Computed values

At the PBEsol level, AgTlTe (Pnma) shows a shear modulus (Hill average) of 11.90 GPa, a Young's modulus (Hill average) of 32.86 GPa, a Poisson's ratio (Hill average) of 0.381, a longitudinal speed of sound in a polycrystal of 2.609 km/s and a transverse speed of sound in a polycrystal of 1.145 km/s.

According to TASK, ZnIn2Se4 (zinc indium selenide) (Fd-3m) has a calculated band gap of 1.5 eV. Measurements on ZnIn2Se4 (I-4) find a band gap of 1.82 eV.

At the WC level, TiPtCu4 (F-43m) shows a volume of 13 Å³/atom.

According to PET-OMat-S (machine-learned potential), Zn6Se5S (P31m) has a volume of 23 Å³/atom.

At the LDA level, Mo2SiGe (Cmmm) shows a volume of 15 Å³/atom.

According to r2SCAN+SOC, ScTiB4 (P6/mmm) has a volume of 9 Å³/atom.

According to PBEsol, ZrRhCo4 (F-43m) has an energy of formation of -0.3 eV/atom.

At the LDA level, CoAg3C6P6 (P-31m) (remark: doubtful: it relaxed to a cell whose proportions differ from the given one's by over 8%) shows a mean electron mass of 3.31 m_e.

According to r2SCAN, InNbO4 (indium niobate) (Pnc2) (-1.2% equibiaxial strain in (001)) has a calculated band gap of 3.9 eV.

At the rigid-ion Morse (force field) level, Sc2SnSiO7 (Cm) (remark: doubtful: it relaxed to a cell whose proportions differ from the given one's by over 8%) shows a lowest optical phonon at the zone centre (negative if imaginary) of -56.77 cm⁻¹.

At the MACE-MPA-0 (machine-learned potential) level, PtNi5 (P4/mmm) shows a volume of 12 Å³/atom.

According to PET-OMAD-S (machine-learned potential), ZrSiC2 (P3m1) (-2.4% equibiaxial strain in (0001)) has an energy relative to the unstrained cell of 12.67 meV/atom and a mean in-plane stress, positive in tension of -6.536 GPa.

According to HSE06, cubic indium phosphide (F-43m) (-1.5% equibiaxial strain in (110)) has a calculated smallest direct gap of 1.429 eV. Experiment gives unstrained InP (zincblende, F-43m) a band gap of 1.34 eV (300 K, direct).

At the r2SCAN level, MgYCuP2 (P3m1) shows an energy of formation of -1.1 eV/atom.

At the r2SCAN level, ZrTiGe (P4/nmm) shows a density of states within about 0.2 eV of the Fermi level of 0.809 states/eV per atom, a Drude plasma energy (mean over directions) of 3.725 eV, a Drude plasma energy (in the basal plane) of 4.325 eV, a Drude plasma energy (along c) of 2.054 eV, a resistivity times mean free path, ρλ (mean over directions) of 12.95 10⁻¹⁶ Ω m² and a resistivity times mean free path, ρλ (in the basal plane) of 9.755 10⁻¹⁶ Ω m².

At the PBEsol level, FePdNi (I4mm) shows a volume of 12 Å³/atom.